At the B3PW91 level, the V_Sn[0] defect (site 1 of 2) in MgSn₄Te₅ (C2/m, No. 12) (30-atom cell) shows a calculated largest E_g near the Fermi energy of 0.595 eV.
According to HSE06, C substituting for N (next to 4 B) in AlBN2 (C222) (under +3% of biaxial strain in the (110) plane ({100} on the underlying cubic axes), 1 in 16) has a calculated largest E_g near the Fermi energy of 2.402 eV, a calculated energy gap between occupied and unoccupied states of 0.226 eV, a net spin magnetization integrated over the cell of 1 Bohr magnetons and a maximum local spin moment of 0.235 Bohr magnetons.
According to rVV10, HfS₈SnZr₂ (P3m1, No. 156) has a calculated largest E_g near the Fermi energy of 0.821 eV and a calculated energy gap between occupied and unoccupied states of 0.821 eV.
As measured, undoped O3SnZn (R-3) has an optical gap of 3.7 eV (at an unstated temperature, by optical absorption). At the PBEsol level, the Pb_Zn defect in ilmenite-type O₃SnZn (R3̄, No. 148) (1 in 8) shows a calculated largest E_g near the Fermi energy of 0.869 eV and a calculated energy gap between occupied and unoccupied states of 0.869 eV.
In the lab, undoped MgO4W (wolframite, monoclinic, P2/c) shows a band gap of 4.06 eV. At the DD-RSH-CAM level, the Cu_Mg defect in wolframite-type MgO₄W (1 in 4) (remark: doubtful) shows a calculated largest E_g near the Fermi energy of 6.093 eV.
In the lab, undoped Al0.25Ga0.25In0.5P (alloy, F-43m) shows a band gap of 2.25 eV (disordered alloy, at direct-indirect crossover composition). At the HSE06 level, the V_In[0] defect (site 2 of 4) in AlGaIn₂P₄ (Pm, No. 6) (32-atom cell) shows a calculated largest E_g near the Fermi energy of 1.608 eV and a calculated energy gap between occupied and unoccupied states of 0.000 eV.
According to HSE03, FO₁₅Si₂Zr₆ (Cm, No. 8) (far pair) (remark: doubtful: the cells may differ in a second way, such as a distortion that only some of them made, so their differences needn't come from the stated change) has a calculated largest E_g near the Fermi energy of 4.273 eV and a calculated energy gap between occupied and unoccupied states of 0.497 eV.
At the r2SCAN level, the Cl_S defect in AgGeInS₄ (I4̄, No. 82) (1 in 20) shows a calculated largest E_g near the Fermi energy of 0.764 eV and a calculated energy gap between occupied and unoccupied states of 0.764 eV.
According to BLYP, the V_Ba[0] defect in BaHgNaSb (F4̄3m, No. 216) (32-atom cell) has a calculated largest E_g near the Fermi energy of 0.818 eV and a calculated energy gap between occupied and unoccupied states of 0.000 eV.
According to r2SCAN, the Co_Ga defect in GaMg₂N₄Sb (Pmn2₁, No. 31) (1 in 4) has a calculated largest E_g near the Fermi energy of 1.011 eV and a calculated energy gap between occupied and unoccupied states of 1.011 eV.
At the r2SCAN0 level, BeHg₂Te₃ (P3m1, No. 156) (remark: doubtful) shows a calculated largest E_g near the Fermi energy of 1.269 eV.
Experiment gives undoped CdTe (F-43m) a band gap of 1.44 eV. According to CAM-B3LYP, Sn substituting for Cd in zinc-blende CdTe (F-43m) (1 in 16) has a calculated largest E_g near the Fermi energy of 3.343 eV and a calculated energy gap between occupied and unoccupied states of 3.343 eV.
Measurements on undoped BiCrO3 (C2/c) find a band gap of 2.7 eV (approximate value). According to HSE06, the Si_Bi defect in BiCrO₃ (Pnma, No. 62) (1 in 8) (remark: not the ground state) has a calculated largest E_g near the Fermi energy of 1.337 eV, a calculated energy gap between occupied and unoccupied states of 1.337 eV, a net spin magnetization integrated over the cell of 23 Bohr magnetons and a maximum local spin moment of 2.563 Bohr magnetons.
According to PBEsol, the Te_P defect in PRbZn (P6̄m2, No. 187) (1 in 12) has a calculated largest E_g near the Fermi energy of 0.744 eV and a calculated energy gap between occupied and unoccupied states of 0.000 eV.
In experiments on undoped Tl2SiSe3 (phase not stated), the band gap is 2.1 eV. According to HSE06, a neutral Se-on-Tl antisite (8-fold site) in Tl2SiSe3 (P-1) (36-atom cell) (remark: doubtful: a hybrid seldom loses a moment, so this one has probably kept a false state from its start) has a calculated largest E_g near the Fermi energy of 1.803 eV, a calculated energy gap between occupied and unoccupied states of 0.000 eV, a net spin magnetization integrated over the cell of 0.000 Bohr magnetons and a maximum local spin moment of 0.000 Bohr magnetons.
According to B1WC, LiMnO₄ (Cmcm, No. 63) has a calculated largest E_g near the Fermi energy of 2.625 eV and a calculated energy gap between occupied and unoccupied states of 2.625 eV.